Mn4AsBr5 (Cm) / r2SCAN+U+rVV10 / atomic volume: 30.1 Å³ per atom
Zn3CdTe4 (P-4m2) / r2SCAN / atomic volume: 30.1 Å³ per atom
LaCsO2 (P6_3/mmc) / HSE06 / atomic volume: 21.1 Å³ per atom
CoKCl3 (P4/mmm) / r2SCAN+rVV10 / atomic volume: 22.0 Å³ per atom
K3ON3 (Cmmm) / r2SCANh / atomic volume: 20.0 Å³ per atom
NaSbTeSe (Pm) / HSE06+D3 / atomic volume: 27.8 Å³ per atom
SnLa2Na2Se5 (C2/m) / r2SCAN+rVV10 / atomic volume: 27.8 Å³ per atom
Rh2MnMg (Fm-3m) / r2SCAN / atomic volume: 14.2 Å³ per atom
Hf2K2O5 (Pnna) / r2SCAN / atomic volume: 15.0 Å³ per atom
Ni3Li2O5 (C2/m) / r2SCAN+U / atomic volume: 8.5 Å³ per atom
TlIr5Se8 (C2/m) / r2SCAN+rVV10 / atomic volume: 21.3 Å³ per atom
hexagonal La2O2S (P-3m1) / r2SCAN+rVV10 / atomic volume: 19.6 Å³ per atom [measured: volume = 19.70 Å³/atom (diffraction)]
Hf2S (P6_3/mmc), NM calculation / r2SCAN+rVV10 / atomic volume: 19.2 Å³ per atom
Nb2CS MAX phase (P63/mmc) / r2SCAN / atomic volume: 13.8 Å³ per atom
Mo3Li2N2S4 (Cm) / r2SCAN+rVV10 / atomic volume: 13.5 Å³ per atom
ThCo2As2 (I4/mmm) / r2SCAN / atomic volume: 16.6 Å³ per atom